DFT results

Task: estimate the optB88-vdW result for MgZnO2 [R-3m, #166] (ε = +1.6% along [1-100], all other strain components zero).
Answer: calculated electronic band gap 2.65 eV
In the lab, Mg0.5Zn0.5O (alloy) shows a band gap of 4.5 eV (film, metastable solid solution).

Task: estimate the HSE06 hybrid DFT result for wurtzite boron phosphide (-3.6% (11-20) biaxial strain) (remark: doubtful: the step to a band edge, which was taken from another method's bands, may not hold here).
Answer: calculated electronic band gap 0.81 eV
When unstrained BP (F-43m) is measured, the band gap is 2.0 eV (300 K).

Task: estimate the GW (G₀W₀@PBE) result for KF [Fm-3m].
Answer: calculated electronic band gap 9.87 eV
When it is measured, the band gap is 10.9 eV.

Task: estimate the r2SCAN meta-GGA result for CaZn2Sb2 [P-3m1, #164] (+2% (0001) biaxial strain).
Answer: calculated electronic band gap 0.00 eV
Experiment gives unstrained CaZn2Sb2 (P-3m1) a band gap of 0.26 eV (polycrystal, thermal gap from the Seebeck maximum).

Task: estimate the LDA (VWN) result for NbMo3 [P2/m].
Answer: calculated electronic band gap 0.00 eV

Task: estimate the PBE+D3(BJ) result for cubic zinc selenide (P = 1 GPa).
Answer: calculated electronic band gap 1.34 eV
Experimentally, ZnSe (F-43m) has a band gap of 2.7 eV (p-type).

Q: What does GW (G₀W₀@PBE) give for zinc oxide [F-43m, #216] (uniaxial strain ε = +2% along [001])?
A: The calculated electronic band gap is 1.78 eV.
In the lab, unstrained ZnO (zinc blende, F-43m) shows a band gap of 3.27 eV.

Task: estimate the DFT (PBEsol) result for Li2CuSb [F-43m, #216].
Answer: calculated electronic band gap 0.46 eV

Q: What does GLLB-SC give for zinc-blende cadmium selenide (+1.6% (001) biaxial strain)?
A: The calculated electronic band gap is 1.32 eV.
When unstrained CdSe (sphalerite, F-43m) is measured, the band gap is 1.7 eV (300 K, direct).

Q: What does DFT-LDA give for Sr2H2BrCl [P4mm]?
A: The calculated electronic band gap is 3.38 eV.

Q: What does DFT (PBEsol) give for antifluorite sodium oxide (P = 7.5 GPa)?
A: The calculated electronic band gap is 2.41 eV.

Q: What does DFT (PBEsol) give for lithium zirconium nitride [P-3m1, #164] (ε = +2% along [11-20], all other strain components zero)?
A: The calculated electronic band gap is 1.70 eV.

Task: estimate the DFT (PBE) result for In2NSb [R3m] (on the lattice of In2NAs).
Answer: calculated electronic band gap 0.00 eV

Task: estimate the DFT-LDA result for Al3BN4 [P-43m, #215].
Answer: calculated electronic band gap 3.30 eV

Task: estimate the GW (G₀W₀@PBE) result for wurtzite gallium nitride (uniaxial strain ε = -1% along [0001]).
Answer: calculated electronic band gap 3.15 eV
Measurements on unstrained GaN (P63mc) find a band gap of 3.39 eV (300 K).

Task: estimate the LAK result for BaAgSF [P4/nmm, #129].
Answer: calculated electronic band gap 2.06 eV

Q: What does HSE06@PBE give for cadmium germanium nitride [R-3m, #166] (in the unit cell of ZnGeN2)?
A: The calculated electronic band gap is 2.45 eV.

Task: estimate the HSE06@PBE result for calcite calcium carbonate (P = 20 GPa).
Answer: calculated electronic band gap 7.32 eV

Q: What does DFT-LDA give for rhombohedral aluminum carbide (uniaxial strain ε = +2.4% along [0001])?
A: The calculated electronic band gap is 1.24 eV.
As measured, unstrained Al4C3 (R-3m) has a band gap of 3.0 eV (approximate value).

Task: estimate the GW (G₀W₀@PBE) result for zinc-blende gallium arsenide [F-43m, #216] (+1.5% (001) biaxial strain).
Answer: calculated electronic band gap 0.74 eV
In experiments on unstrained GaAs (zincblende, F-43m), the band gap is 1.43 eV.

Q: What does HSE06@PBE give for wurtzite cadmium sulfide [P6_3mc, #186] (P = 3 GPa)?
A: The calculated electronic band gap is 2.23 eV.
As measured, CdS (P63mc) at ambient pressure has a band gap of 2.58 eV (at 1.3 K).

Task: estimate the DFT-LDA result for Si2GeSn [P-4m2] (-1.5% biaxial strain in the (001) plane) (remark: doubtful: the gap is so narrow that the bands may be crossed or inverted).
Answer: calculated electronic band gap 0.12 eV

Task: estimate the HSE06 hybrid DFT result for rock-salt barium sulfide (-1% (001) biaxial strain).
Answer: calculated electronic band gap 3.05 eV
Measurements on unstrained BaS (rock salt, Fm-3m) find a band gap of 3.78 eV (indirect).

Q: What does HSE06@PBE give for BeCdZnTe3 [P3m1, #156]?
A: The calculated electronic band gap is 2.07 eV.

Task: estimate the PBEsol0 result for GaBP2 [P-4m2].
Answer: calculated electronic band gap 1.66 eV

Task: estimate the HSE06 hybrid DFT result for Al4SbP3 [P-43m, #215].
Answer: calculated electronic band gap 1.18 eV

Q: What does PBE0 give for rock-salt strontium selenide [Fm-3m, #225] (P = 4 GPa)?
A: The calculated electronic band gap is 3.90 eV.
Experiment gives SrSe (NaCl type, Fm-3m) at ambient pressure a band gap of 3.81 eV (single crystal, 2 K, indirect, X conduction band to Γ valence band).

Task: estimate the DFT-LDA result for cubic boron arsenide (P = 3 GPa).
Answer: calculated electronic band gap 1.17 eV
When BAs (zincblende, F-43m) at ambient pressure is measured, the band gap is 1.82 eV.

Task: estimate the r²SCAN+rVV10 result for wurtzite aluminum nitride.
Answer: calculated electronic band gap 4.82 eV
As measured, AlN (P63mc) has a band gap of 6.2 eV (2H, 300 K).

Task: estimate the DFT (PBEsol) result for NbFeSb [F-43m] (at 3 GPa).
Answer: calculated electronic band gap 0.54 eV
As measured, NbFeSb (F-43m) at ambient pressure has a band gap of 0.51 eV (at an unstated temperature, from high-temperature transport measurements).

Q: What does DFT (PBEsol) give for MgPd [Pm-3m, #221] (in the unit cell of MgAu)?
A: The calculated electronic band gap is 0.00 eV.

Q: What does DFT-LDA give for YScGaN3 [P3m1, #156] (in the unit cell of YScInN3)?
A: The calculated electronic band gap is 0.84 eV.